Simulation summary

[isotropic Eliashberg theory in PBEsol] Ga2Ru2LaB (#123): isotropic Eliashberg Tc = 0.0 K
[isotropic Eliashberg theory in PBEsol] GaMg6Li (#38): isotropic Eliashberg Tc = 0.0 K
[isotropic Eliashberg theory in PBEsol] ZnRu2Nb (#225): isotropic Eliashberg Tc = 1.0 K
[isotropic Eliashberg theory in PBEsol] SnPtAc (#189): isotropic Eliashberg Tc = 0.0 K
[isotropic Eliashberg theory in PBEsol] NbCoLiSe4 (#160): isotropic Eliashberg Tc = 6.9 K
[isotropic Eliashberg theory in r2SCAN] Tc2Zr (#227): isotropic Eliashberg Tc = 20.2 K; vs experimental value: Tc2Zr (C14, P63/mmc): superconducting temperature = 7.6 K
[isotropic Eliashberg theory in r2SCAN] Zn8Al (R-3m): isotropic Eliashberg Tc = 0.7 K
[isotropic Eliashberg theory in PBEsol] Sn4P3S (Pm-3m): isotropic Eliashberg Tc = 4.1 K
[isotropic Eliashberg theory in PBEsol] Sn3CuLa (#107): isotropic Eliashberg Tc = 2.5 K
[isotropic Eliashberg theory in PBEsol] LaGe5 (Immm): isotropic Eliashberg Tc = 5.6 K; vs experimental value: superconducting temperature = 7 K (by magnetic susceptibility and resistivity, on a powder)
[isotropic Eliashberg theory in PBEsol] TlPdYb (#189): isotropic Eliashberg Tc = 0.0 K
[isotropic Eliashberg theory in r2SCAN] Ir3Te5Se (P31m): isotropic Eliashberg Tc = 6.5 K